Simulation summary

## Ag2BGaS4 (C2)
HSE results
calculated band-gap energy: 2.83 eV

## CSnTi3 (Pm-3m)
rSCAN results
calculated band-gap energy: 0.00 eV

## BaCaZn (P4/nmm), (1 0 0) face, 9.6 Å film
DFT-LDA results
work function φ: 1.61 eV

## ReSeTe (F-43m), (1 1 0) face, 9.0 Å film
r2SCAN+rVV10 results
remark: doubtful: it includes the strain energy of another functional's geometry
γ_surf: 1.30 J/m2

## Ru2Sn3Ti3 (P-62m)
MACE-MPA-0 (machine-learned potential) results
volume: 17.7 Å³ per atom

## ordered In0.5Ga0.5As (Pmc21), (0 1 0) face, 7.2 Å film
GGA-PBEsol results
γ_surf: 0.52 J/m2

## Se4SiZn2 (I-42d)
GGA-PBEsol results
ΔE_f: -0.44 eV/atom

## magnesium pyrovanadate (Mg2V2O7) (C2/m)
SevenNet-0 (machine-learned potential) results
volume: 12.6 Å³ per atom
measured: Mg2V2O7 (P-1): volume = 12.13 Å³/atom (diffraction)